Q: What does PBEsol+DMFT give for NbW3S4Se4 [Imm2]?
A: The maximum long-time d-shell magnetic moment in the paramagnetic phase is 0.134 μB, the highest instantaneous on-site magnetic moment of the d electrons is 1.693 μB and the quasi-particle mass in units of the bare band mass is 1.040.

Task: estimate the PBEsol result for CoIr₃Ge₂ [No. 187] (external pressure of 2 GPa).
Answer: calculated band-gap energy 0.0 eV

Q: What does TASK give for CH₄N₂Se [No. 26] (remark: doubtful)?
A: The directionally averaged hole effective mass (harmonic mean) is 1.367 m_e.

Task: estimate the AM05 result for Sn₂Si₃ [No. 74] (fixed Ge₂Si₃ cell).
Answer: calculated band-gap energy 0.0 eV

Q: What does HSE06 give for Na₃Mn₂BiO₆ [No. 5]?
A: The heat of formation is -1.6 eV per atom.

Task: estimate the optB88-vdW result for HfAuNi₄ [No. 216].
Answer: density of states within about 0.2 eV of the Fermi energy 0.617 states/eV per atom

Q: What does PBEsol give for half-Heusler TiPtSn [No. 216]?
A: The heat of formation is -0.9 eV per atom.

Q: What does r2SCAN-L give for Co₃PtAl₄ [No. 47]?
A: The density of states within about 0.2 eV of the Fermi energy is 0.443 states/eV per atom.

Experimentally, MgTa2O6 (P42/mnm) has an optical gap of 4.28 eV (at an unstated temperature, from the absorption edge in transmission, on a single crystal).
Task: estimate the PBEsol result for trirutile MgTa₂O₆ (-1.5% [110] uniaxial strain).
Answer: calculated Eg^dir 3.048 eV

Q: What does HSE06+D3 give for C2H12Ga2N2 [P21/c] (+2.25% shear strain between [001] and [010])?
A: The calculated Eg^dir is 6.109 eV, the strain energy is 0.069 meV atom⁻¹ and the shearing stress (τ) is 0.185 GPa.

Q: What does HSE06 give for VNiSi₃ [No. 65]?
A: The volume per atom is 14 Å^3/atom.

Q: What does PBEsol give for CrAl₁₂ [No. 204]?
A: The density of states within about 0.4 eV of the Fermi energy is 0.401 states/eV per atom, the G_Hill is 59.70 GPa, the Young's modulus (Voigt–Reuss–Hill average) is 147.9 GPa, the elastic modulus C11 is 174.5 GPa, the elastic modulus C12 is 54.31 GPa and the elastic modulus C44 is 59.44 GPa.